DFT results

According to rev-vdW-DF2, Sn2Ge2SSe2Te [Pm] (under 3 GPa) has an a of 4.399 Å, a b of 4.004 Å, a c-axis lattice parameter of 22.04 Å, a volumetric mass density of 5.993 g/cm^3, an average nearest-neighbor distance of 2.643 Å and a smallest first-neighbour distance of selenium of 2.549 Å.
At the rev-vdW-DF2 level, beta-PtI2 shows an a of 6.694 Å, a b of 8.559 Å, a c-axis lattice parameter of 6.883 Å, a volumetric mass density of 7.780 g/cm^3, an average nearest-neighbor distance of 2.625 Å and a conventional-cell β of 103.6 degrees. As measured, it has a density of 7.65 g/cm³.
At the DFT-PBEsol level, GeSi2N4 [Imma] (-1.6% (001) biaxial strain) shows an a of 5.495 Å, a b of 5.515 Å, a c-axis lattice parameter of 8.010 Å, a volumetric mass density of 5.058 g/cm^3, an average nearest-neighbor distance of 1.814 Å and a smallest first-neighbour distance of germanium of 1.934 Å.
At the DFT-PBE level, TaVP [Pnma] shows an a of 6.433 Å, a b of 3.392 Å and a c-axis lattice parameter of 7.697 Å.
At the DFT-r2SCAN level, AgAuCuSn [P3m1] shows an a of 4.222 Å, a c-axis lattice parameter of 5.102 Å, a volumetric mass density of 10.27 g/cm^3, an average nearest-neighbor distance of 2.595 Å, a smallest first-neighbour distance of silver of 2.658 Å and a maximum distance from Ag to its first-shell neighbors of 2.849 Å.
According to PBE+D3(BJ), Ta2Mo2S7Se [P3m1] (+1.5% (0001) biaxial strain) has an a of 3.292 Å, a c-axis lattice parameter of 24.09 Å, a volumetric mass density of 6.296 g/cm^3, an average nearest-neighbor distance of 2.455 Å, a smallest first-neighbour distance of selenium of 2.539 Å and a maximum distance from Se to its first-shell neighbors of 2.539 Å.
According to DFT-PBE, CuPt-ordered GaAlAs2 [R3m] (under 1.5 GPa) has an a of 4.030 Å, a c-axis lattice parameter of 19.73 Å, a volumetric mass density of 4.425 g/cm^3, an average nearest-neighbor distance of 2.466 Å, a smallest first-neighbour distance of aluminum of 2.463 Å and a maximum distance from Al to its first-shell neighbors of 2.465 Å.
At the DFT-PBEsol level, Ag3In4Sn [Pm] shows an a of 5.435 Å, a b of 4.523 Å, a c-axis lattice parameter of 7.239 Å, a volumetric mass density of 8.423 g/cm^3, an average nearest-neighbor distance of 2.858 Å and a conventional-cell β of 92.68 degrees.
According to DFT-PBE, L10 PtZn (under 9 GPa) has an a of 2.838 Å, a c-axis lattice parameter of 3.467 Å, a volumetric mass density of 15.48 g/cm^3, an average nearest-neighbor distance of 2.652 Å, a smallest first-neighbour distance of zinc of 2.652 Å and a maximum distance from Zn to its first-shell neighbors of 2.838 Å. As measured, PtZn (P4/mmm) at ambient pressure has a = 2.864, c = 3.51 Å (diffraction).
According to DFT-PBE, In3GaO6 [R3] has an a of 5.448 Å, a c-axis lattice parameter of 14.44 Å, a volumetric mass density of 6.849 g/cm^3, an average nearest-neighbor distance of 2.074 Å, a smallest first-neighbour distance of oxygen of 1.994 Å and a maximum distance from O to its first-shell neighbors of 2.311 Å.
At the DFT-PBE level, Ni7Au [P4/mmm] (-1.5% (001) biaxial strain) shows an a of 5.081 Å, a c-axis lattice parameter of 3.621 Å, a volumetric mass density of 10.80 g/cm^3, an average nearest-neighbor distance of 2.478 Å, a smallest first-neighbour distance of nickel of 2.427 Å and a maximum distance from Ni to its first-shell neighbors of 2.654 Å.
According to r2SCAN+D3(BJ), MoSTe [R3m] (uniaxially strained by -1% along [1-100]) has an a of 3.327 Å, a c-axis lattice parameter of 19.56 Å, a volumetric mass density of 6.749 g/cm^3, an average nearest-neighbor distance of 2.510 Å, a smallest first-neighbour distance of tellurium of 2.701 Å and a maximum distance from Te to its first-shell neighbors of 2.709 Å.